DFT results

r2SCAN run on RuNiAl2 in P4/mmm, (110) facet, 8.4 Å film finished: vacuum work function = 4.84 eV
SCAN run on ordered Sn0.25Ge0.25Si0.5O2 in P-1 finished: direction-averaged hole mass mh (harmonic mean) = 1.389 m0
HSE06 run on ordered AlTe0.5Se0.5, S_{Se} defect in a sheet, 1 in 12 finished: calculated maximum bandgap in the neighbourhood of the Fermi energy = 2.333 eV, calculated energy gap between occupied and unoccupied states = 2.333 eV
PBEsol run on ordered Ga0.5Al0.5P0.5Sb0.5 in R3m finished: atomic volume = 24.5 Å^3/atom
PBEsol run on HfTa2Ge6 in C222, neutral v_{Ta} defect, 36-atom cell finished: average outward displacement of the defect's nearest neighbors = -0.057 Å, maximum host-atom displacement Δr_max = 0.133 Å
SevenNet-0+D3(BJ) (machine-learned potential) run on HfSiO4 in I-4m2 finished: ΔEf = -2.98 eV per atom; vs measured: HfSiO4 (I41/amd): formation enthalpy = -2050 kJ/mol (powder, 298 K, drop solution calorimetry)
PBEsol run on LuGa3 in Pm-3m, (111) surface, 7.2 Å film finished: vacuum work function = 4.16 eV
LDA run on wurtzite AlP, (11-20) facet, 9.6 Å film finished: surface energy γ = 1.00 J/m^2